Computed values

trigonal SnGe₇Si₄ (P3m1), +3% (0001) biaxial strain; BLYP; V/N: 27 Å³ per atom
rhombohedral LiNbO₃ (R3m); DFT (LDA); V/N: 12 Å³ per atom; vs measured: LiNbO3 (R3c): volume 10.62 Å³/atom (293 K, diffraction)
HInO2 (Pmn21), at 10 GPa; PET-OMAD-S (machine-learned potential); V/N: 9 Å³ per atom; vs measured: HInO2 (Pmn21) at ambient pressure: volume 9.80 Å³/atom (diffraction)
fluorite-type SiO₂ (Fm3̄m); PET-MAD-S 1.6 (machine-learned potential); V/N: 8 Å³ per atom; vs measured: SiO2 (P3121): volume 12.56 Å³/atom (diffraction)
ZrTa2NbN4 (P2/m); MACE-MPA-0 (machine-learned potential); V/N: 11 Å³ per atom
monoclinic SnSi₃O₈ (C2), under an applied pressure of 6 GPa; MACE-MPA-0 (machine-learned potential); V/N: 13 Å³ per atom
hexagonal Sc₂GaAlO₆ (P6̄m2), under an applied pressure of 4 GPa; PET-OMAD-S (machine-learned potential); V/N: 10 Å³ per atom
tetragonal Pb₃SnS₄ (P4/mmm), +2.4% (110) biaxial strain; optB88-vdW; V/N: 28 Å³ per atom
PtAgRu3 (R3m); PET-OMAD-S (machine-learned potential); V/N: 14 Å³ per atom
CoNiO2 (R-3m); RPBE; V/N: 10 Å³ per atom
tetragonal CsKSn₂Cl₆ (P4/mmm); DFT-PBEsol; V/N: 33 Å³ per atom
Mg4SnSiO8 (F-43m); PBE+D3; V/N: 11 Å³ per atom
trigonal W₄S₃Se₅ (P3m1), ordered P3m1 structure with 10% unlike-atom pairs; GFN1-xTB (tight binding); V/N: 18 Å³ per atom
orthorhombic TiSi (Cmmm), [001] axis strained uniaxially by +1%; DFT (LDA); V/N: 14 Å³ per atom
tetragonal RuCuAl₄ (I422), [110] axis strained uniaxially by +0.5%; DFT-PBE; V/N: 16 Å³ per atom
orthorhombic FeRhPtAl (Pmmm), [010] axis strained uniaxially by +1%; DFT-PBEsol; V/N: 14 Å³ per atom
trigonal LiAgB₂Si₂ (P3̄m1); PET-OMAD-S (machine-learned potential); V/N: 13 Å³ per atom
trigonal InGaBN₃ (P3m1); DFT-PBEsol; V/N: 11 Å³ per atom
fcc CoH; WC; V/N: 6 Å³ per atom
SnCdSe2 (P-6m2); rev-vdW-DF2; V/N: 33 Å³ per atom
cubic Cs₂AgYI₆ (Fm3̄m); SevenNet-l3i5 (machine-learned potential); V/N: 45 Å³ per atom
trigonal AgCu (P3m1), -1.5% (112̄0) biaxial strain; DFT-r2SCAN; V/N: 14 Å³ per atom
hexagonal PdSi (P6₃/mmc); PW91; V/N: 16 Å³ per atom; vs measured: PdSi (Pnma): volume 14.65 Å³/atom (diffraction)
rhombohedral Ca₄PdO₆ (R3̄c); DFT-PBE; V/N: 13 Å³ per atom
trigonal Hg₂Zn₂Se₂TeS (P3m1); PET-MAD-S 1.6 (machine-learned potential); V/N: 26 Å³ per atom
LiGaSe2 (Pna21); DFT (LDA); V/N: 22 Å³ per atom; vs measured: volume 22.98 Å³/atom (diffraction)
Sr3O2Se (I4/mmm); DFT-PBEsol; V/N: 22 Å³ per atom
rhombohedral SnSb₇ (R3̄); DFT (LDA); V/N: 28 Å³ per atom
In2Ag3Ge2 (C2/m); DFT-PBE; V/N: 20 Å³ per atom
AcBr3 (P63/m); DFT-r2SCAN; V/N: 34 Å³ per atom; vs measured: volume 33.06 Å³/atom (diffraction)
rhombohedral BaSc₂TiO₆ (R32); MACE-MPA-0 (machine-learned potential); V/N: 14 Å³ per atom
TiWO5 (Pmm2); DFT-PBE; V/N: 14 Å³ per atom